Sc2Ni2Ge in No. 71 by vdW-DF2 => average volume per atom 16.9 Å3/atom
BaInGa3 in No. 119, (001)-plane biaxial strain: +1% by PET-MAD-S 1.6 (machine-learned potential) => average volume per atom 24.5 Å3/atom
Ba2WO5 in No. 62, uniaxially strained by +2.4% along [100] by CHGNet 0.3.0+D3(BJ) (machine-learned potential) => average volume per atom 15.8 Å3/atom
antiperovskite Ca3NSb by PBEsol => average volume per atom 22.1 Å3/atom; vs experiment: volume = 22.87 Å³/atom (diffraction)
CaF2 in Fm-3m, +2% uniaxial strain along [110] by r2SCAN => average volume per atom 13.5 Å3/atom; vs experiment: unstrained CaF2 (Fm-3m): volume = 13.59 Å³/atom (diffraction)
ordered AlP0.8As0.2 in No. 44 by GFN1-xTB (tight binding) => average volume per atom 21.5 Å3/atom
MgZn5SSe5 in No. 8 by PBEsol => average volume per atom 21.4 Å3/atom
Li2MgBr2Cl2 in No. 65 by r2SCAN => average volume per atom 21.5 Å3/atom
wolframite-type nickel molybdate in No. 13, uniaxially strained by +1.2% along [100] by PET-OMat-S (machine-learned potential) (remark: not the ground state) => average volume per atom 11.0 Å3/atom
AgSnGaF6 in No. 143 by LDA => average volume per atom 12.0 Å3/atom
ordered MgSe0.5S0.5 in No. 129, SL with (m, n) = (4, 4) by r2SCAN => average volume per atom 19.0 Å3/atom
Ge2SiC in No. 115, P = 12 GPa by LDA => average volume per atom 14.7 Å3/atom